{"compound": "CdI2", "system": "S_I in a sheet, on 1 of 24 sublattice sites", "method": "HSE06 hybrid DFT", "ionization potential [eV]": 7.0}
{"compound": "LaAgAsF", "system": "thin (100)-oriented layer, film thickness ~8 Å, plane indexed on the ordered lattice, Cl replacing the outermost F atoms", "method": "r2SCAN meta-GGA", "ionization potential [eV]": 4.2}
{"compound": "rhombohedral Ba2AuO2I", "space_group": "#166", "system": "(11-20) surface, slab thickness = 6.5 Å", "method": "BEEF-vdW", "ionization potential [eV]": 4.1}
{"compound": "SnAs", "system": "two-dimensional structure", "method": "r2SCAN meta-GGA", "ionization potential [eV]": 5.6}
{"compound": "rhombohedral NaLi4NBr2", "space_group": "#166", "system": "(11-20) surface, slab thickness = 5.7 Å", "method": "r2SCAN+D3(BJ)-ATM", "ionization potential [eV]": 3.4}
{"compound": "monoclinic Ca2Ge3O8", "space_group": "#12", "system": "(110) surface, slab thickness = 15.4 Å", "method": "r2SCAN+D3(BJ)-ATM", "ionization potential [eV]": 7.0}
{"compound": "tetragonal SnSe", "space_group": "#139", "system": "(110) surface, slab thickness = 9.1 Å", "method": "r2SCAN meta-GGA", "ionization potential [eV]": 4.5, "experimental value": "SnSe (orthorhombic (GeS-type, Pnma)): ionisation energy = 4.92 eV ((100) face, XPS secondary cut-off)"}
{"compound": "rhombohedral ThNF", "space_group": "#166", "system": "(10-10) surface, slab thickness = 6.9 Å", "method": "GGA-PBEsol", "ionization potential [eV]": 4.1}
{"compound": "orthorhombic TeSe", "space_group": "#19", "system": "(100) surface, slab thickness = 9.5 Å", "method": "HSE06 hybrid DFT", "ionization potential [eV]": 5.2}
{"compound": "Tl3SeF", "space_group": "P21/m", "system": "(010) surface, 4.2 Å film", "method": "BEEF-vdW", "ionization potential [eV]": 4.4}
{"compound": "In3SeF7", "system": "Br substituting for F (site 1 of 3) in a sheet, 1 in 21", "method": "HISS", "remark": "doubtful", "ionization potential [eV]": 8.8}
{"compound": "NaP", "system": "thin (001)-oriented layer, approximately 10 Å thick, with Cs on the outermost Na sites", "method": "DFT-LDA", "ionization potential [eV]": 1.6}
{"compound": "rhombohedral HfZr2S6", "space_group": "#148", "system": "two-dimensional structure, 2L", "method": "r2SCAN+D3(BJ)", "ionization potential [eV]": 6.7}
{"compound": "monoclinic Hf5Se6Te4", "space_group": "#8", "system": "two-dimensional structure, 1-layer", "method": "vdW-DF2", "ionization potential [eV]": 5.1}
{"compound": "rhombohedral InAl3Sb4", "space_group": "#160", "system": "(11-20) surface, slab thickness = 6.6 Å", "method": "DFT-LDA", "ionization potential [eV]": 4.9}
{"compound": "tetragonal MgSeO4", "space_group": "#82", "system": "(100) surface, slab thickness = 5.4 Å", "method": "HSE06 hybrid DFT", "ionization potential [eV]": 9.6}